Calculated properties

CdHg3S2Te2 (space group Cmm2) was studied in Stillinger-Weber (force field), where its K0 equals 50 GPa. Within PET-OMat-S (machine-learned potential), K₂NaAlP₂ (space group Ibam) is found to have a K0 of 25 GPa. SiGe7 (space group P-43m) was studied in DFT (PBEsol), where its K0 equals 72 GPa. Within SevenNet-l3i5 (machine-learned potential), InSc₂AlO₆ (space group R3) is found to have a K0 of 172 GPa. Li2IrReO6 (space group R-3) was studied in DFT (PBE), where its K0 equals 160 GPa. FeMo₂Ni₂ (space group C2/m) was studied in PET-OMat-S (machine-learned potential) (remark: not the ground state), where its K0 equals 218 GPa. In₃Al₂AsP₄ (space group Cm) was studied in GFN1-xTB (tight binding), where its K0 equals 66 GPa. Experimentally, KNaNb2O6 (alloy, Amm2) has a bulk modulus of 120.3 GPa (98% dense, resonant ultrasound spectroscopy). Within SevenNet-l3i5 (machine-learned potential), KNaNb₂O₆ (space group R3) is found to have a K0 of 109 GPa.